Simulation summary

Q: What does PBE give for Pd3ZrSi3Ge (space group Pm, No. 6)?
A: The formation energy from the elements is -0.4 eV atom⁻¹.

Q: What does PBE give for Ru2SrBaO6 (space group Amm2, No. 38) (ε_biax = -1.2% in the (001) plane)?
A: The DOS within ~0.2 eV of E_F is 0.651 states/eV per atom.

Q: What does LDA give for Mg2CdWTe6 (space group Imm2) (remark: doubtful: it includes the strain energy of another functional's geometry)?
A: The formation energy from the elements is 0.0 eV atom⁻¹.

Task: estimate the PBE result for Mg2CdZn2O5 (space group R3m) (+2.25% biaxial strain in the (10-10) plane).
Answer: average volume per atom 13 Å3/atom

Q: What does vdW-DF-cx give for CuSe (space group P63mc, No. 186)?
A: The formation energy from the elements is 0.0 eV atom⁻¹.
As measured, CuSe (P63/mmc) has a formation enthalpy of -39.5 kJ/mol (298 K).

Task: estimate the PBE result for monoclinic WO3 (space group P21/c, No. 14) (ε_biax = -1.6% in the (001) plane).
Answer: electron effective mass 0.46 m_e
Measurements on unstrained WO3 (P21/c) find an electron mass of 0.9 m_e (298 K, approximate value).

Q: What does PET-OMAD-S (machine-learned potential) give for In3Sc4N7 (space group R3m, No. 160)?
A: The average volume per atom is 12 Å3/atom.

Q: What does PBEsol give for HfO2 (space group P42/nmc, No. 137) (ε_[001] = +1.5%, uniaxial)?
A: The avg. transverse strain ε_T is -0.158 %.

Task: estimate the PET-OMAD-S (machine-learned potential) result for Zn5CdS6 (space group P3m1, No. 156).
Answer: average volume per atom 20 Å3/atom

Task: estimate the PET-OMat-S (machine-learned potential) result for Co7Ir (space group Fmmm, No. 69).
Answer: bulk modulus B 162 GPa

Q: What does PET-MAD-S 1.6 (machine-learned potential) give for Cd3TeO6 (space group P21/c, No. 14) (ε_biax = +1.5% in the (010) plane)?
A: The strain-induced change in total energy is 3.503 meV/atom and the average of the two in-plane principal stresses (tension taken as positive) is 2.927 GPa.

Task: estimate the rev-vdW-DF2 result for Mo7WN8 (space group P-6m2, No. 187) (ε_biax = +1.6% in the (0001) plane).
Answer: DOS within ~0.4 eV of E_F 0.426 states/eV per atom

Task: estimate the WC result for AlIn3P4 (space group R3m, No. 160).
Answer: calculated VBM–CBM gap 1.0 eV
When AlIn3P4 (alloy, P63mc) is measured, the band gap is 2.05 eV (nanostructure, 300 K, cathodoluminescence).

Task: estimate the LDA result for In2SeS (space group R3m, No. 160) (sheared by +2.25% between the [1-100] and [0001] axes).
Answer: lowest optical-branch frequency at the BZ center (negative for an imaginary mode) 41.98 1/cm

Q: What does HSEsol give for VNbO4 (space group Cmmm)?
A: The maximum atom-resolved spin moment is 1.470 μB.

Task: estimate the PBE result for HfZr2O6 (space group Immm).
Answer: lattice parameter along the a axis 3.613 Å, lattice constant b 5.110 Å, c lattice constant 10.84 Å, ρ_calc 7.583 g/cm3 and average nearest-neighbor distance 2.209 Å

Task: estimate the RPBE result for VGaCGe (space group R3m, No. 160).
Answer: DOS within ~0.2 eV of E_F 0.618 states/eV per atom and average Fermi velocity 4.064 10⁵ m/s

Task: estimate the r2SCAN result for vacancy-ordered double perovskite Cs2TeCl6 (space group Fm-3m) (+2% biaxial strain in the (001) plane).
Answer: ρ_calc 3.334 g/cm3, average nearest-neighbor distance 2.822 Å, shortest Cs–X distance (X in the first shell) 3.745 Å, distance from Cs to its farthest first-shell neighbor 3.814 Å and lattice strain Δd/d_0 of the (001) planes -1.819 %
In the lab, unstrained Cs2TeCl6 (K2PtCl6 type, Fm-3m) shows a density of 3.501 g/cm³ (298 K, pycnometry in toluene).

Task: estimate the HSE06@PBE result for Al2Ga3As2Sb3 (space group Imm2, No. 44).
Answer: calculated minimum direct band gap 0.999 eV

Q: What does PET-MAD-S 1.6 (machine-learned potential) give for Cd7Si (space group P4/mmm, No. 123)?
A: The average volume per atom is 21 Å3/atom.

Task: estimate the LDA result for InBSb2 (space group R3m, No. 160).
Answer: DOS within ~0.2 eV of E_F 0.191 states/eV per atom, average Fermi velocity 4.588 10⁵ m/s, Hill shear modulus 23.55 GPa, E_VRH 62.28 GPa, c11 75.94 GPa and c12 36.55 GPa

Q: What does r2SCAN give for wurtzite GaAs (ε_[11-20] = -1.5%, uniaxial) (remark: without LO-TO splitting)?
A: The highest phonon wavenumber at q = 0 (without LO–TO splitting) is 275 1/cm.
As measured, GaAs (P63mc) has a highest zone-centre phonon of 267 cm⁻¹ (nanostructure, Raman scattering at room temperature).

Task: estimate the r2SCAN result for Hg5CdS6 (space group P1, No. 1).
Answer: hole conductivity effective mass (directional harmonic mean) 1.450 m_e

Q: What does r2SCAN give for Al5Ni3Co2 (space group Cmmm, No. 65)?
A: The DOS within ~0.2 eV of E_F is 0.423 states/eV per atom.